Ge8S3Se4Te (Pm) | LAK | calculated widest band gap in the vicinity of the Fermi level: 1.165 eV | calculated E_LUMO − E_HOMO: 1.165 eV
Zr3CoSi2 (Pnma) | SevenNet-l3i5 (machine-learned potential) | formation energy from the elements: -0.83 eV/atom
NaBaScSi2O7 (P21/m), hydrogen dopant on an oxygen site (site 1 of 5), 1 in 14 | r²SCAN | substitution energy E_sub: 7.04 eV
CdSn2S3 (Imm2) | DFT-LDA (remark: doubtful; without LO-TO splitting) | highest Γ-point phonon frequency: 263 cm^-1
tavorite-type LiNiSO4F, neutral vacancy on the nickel sublattice (site 2 of 2), 32-atom cell | HSE (remark: doubtful: a hybrid seldom loses a moment, so this one has probably kept a false state from its start) | calculated widest band gap in the vicinity of the Fermi level: 2.119 eV | calculated E_LUMO − E_HOMO: 1.123 eV | total magnetic moment per cell: 0.000 Bohr magnetons | highest spin magnetic moment among all atomic sites: 1.786 Bohr magnetons
Nb2Mn3Si (P63/mmc) | HSE | net spin moment: 1.45 Bohr magnetons per atom
Ba3Hf3AsP5 (Cm) | PET-OMat-S (machine-learned potential) | formation energy from the elements: -1.10 eV/atom
Y3Zn9Al2 (C2/m), neutral yttrium antisite on the aluminum site, 28-atom cell, from the pure elements | r²SCAN | ΔEf: 1.28 eV
zinc-blende tin carbide (F-43m), neutral vacancy on the carbon sublattice, 32-atom cell | r²SCAN (remark: doubtful: the moment doesn't fit the electron count, so bands are partly filled on this k-mesh) | calculated widest band gap in the vicinity of the Fermi level: 0.728 eV | calculated E_LUMO − E_HOMO: 0.000 eV
Ca2BiTaO6 (R-3), tin dopant on a bismuth site, 1 in 4 | r²SCAN (remark: doubtful) | total magnetic moment per cell: 0.407 Bohr magnetons | highest spin magnetic moment among all atomic sites: 0.100 Bohr magnetons
ScZr3Zn8 (P3m1), magnesium dopant on a zirconium site (next to 12 Zn and 4 Zr), 1 in 9 | GGA-PBEsol | substitution energy E_sub: 0.48 eV
Hf2S3Se (Pm) | PET-OMat-S+D3(BJ) (machine-learned potential) | volume: 22.4 Å3/atom
Ti4Co7Ge6 (Im-3m), tungsten dopant on a germanium site, 1 in 12 | r²SCAN+rVV10 | substitution energy E_sub: 1.62 eV
MgNb2Ir3 (P4/mmm), neutral iridium antisite on the magnesium site, 24-atom cell | DFT-LDA | electronic density of states near the Fermi level (within about 0.4 eV): 0.923 states/eV per atom
BeZn6S4Te3 (Cm), neutral native beryllium interstitial, 28-atom cell, from the pure elements | HSE (remark: doubtful: it includes the strain energy of another functional's geometry) | ΔEf: 2.84 eV
LaYAgZn (F-43m), (110) surface, 15.5 Å film | r²SCAN | electronic density of states near the Fermi level (within about 0.2 eV): 0.842 states/eV per atom
silver nickelate (AgNiO2) (C2/c) | DFT-LDA | electronic density of states near the Fermi level (within about 0.2 eV): 0.463 states/eV per atom | spin polarisation of the electronic states near the Fermi level: 21.80 % | highest spin magnetic moment among all atomic sites: 0.492 Bohr magnetons; vs experimental value: AgNiO2 (2H hexagonal, charge-ordered sqrt3 x sqrt3 cell, P6322): ordered moment 1.522 μB (for Ni, 4 K, neutron powder diffraction)
MgLaIr2Ge2 (P-3m1), (10-10) surface, 15.0 Å film | r²SCAN | electronic density of states near the Fermi level (within about 0.2 eV): 0.490 states/eV per atom
Ti5WGe2Si2 (Cmmm), (100) surface, 5.3 Å film | HSEsol (remark: doubtful: it includes the strain energy of another functional's geometry) | E_surf: 2.16 J m⁻²
Ca3Ru4Ge4 (I-43m), neutral vacancy on the ruthenium sublattice, 44-atom cell, from the pure elements | MACE-MPA-0 (machine-learned potential) | ΔEf: 1.05 eV
InSbO3 (R-3) | rev-vdW-DF2 | formation energy from the elements: -1.55 eV/atom
Ca2YAu3 (Cmmm), neutral vacancy on the calcium sublattice, 24-atom cell | r²SCAN+SOC | electronic density of states near the Fermi level (within about 0.4 eV): 0.594 states/eV per atom
Zr4NbN5 (R-3m), neutral vacancy on the zirconium sublattice (site 2 of 2), 30-atom cell | GGA-PBEsol | electronic density of states near the Fermi level (within about 0.4 eV): 0.315 states/eV per atom
ErAg2In (Fm-3m) | HSEsol | calculated energy band gap: 0.00 eV
Ca2RhIn3 (P63/mmc) | PET-OMat-S (machine-learned potential) (remark: without LO-TO splitting) | highest Γ-point phonon frequency: 199 cm^-1
Mg4HfAg5 (P4/mmm), (101) surface, 9.4 Å film | GGA-PBEsol | calculated energy band gap: 0.00 eV
PdTi2Ge2(100) surface (P4/mbm), 6.4 Å film | GGA-PBEsol | WF: 3.84 eV
CoNi2AuN (P2/m), carbon dopant on a nitrogen site, 1 in 6 | r²SCAN (remark: doubtful) | substitution energy E_sub: 0.73 eV
CsNaSe (P4/nmm), neutral Se interstitial, 24-atom cell | DD-PBE0 | calculated widest band gap in the vicinity of the Fermi level: 3.743 eV | calculated E_LUMO − E_HOMO: 3.743 eV
barium oxide (BaO) (P42/mnm) | GW (G₀W₀@HSE06) | calculated energy band gap: 3.18 eV; vs experimental value: BaO (rocksalt, Fm-3m): band gap 4.0 eV
Tl2MnSnTe4 (I-42m), neutral Te-on-Sn antisite, 32-atom cell | r²SCAN+rVV10 (remark: not the ground state) | total magnetic moment per cell: 20 Bohr magnetons | highest spin magnetic moment among all atomic sites: 4.508 Bohr magnetons
Nb4GeSe8 (F-43m) | PET-OMat-S (machine-learned potential) (remark: without LO-TO splitting) | highest Γ-point phonon frequency: 283 cm^-1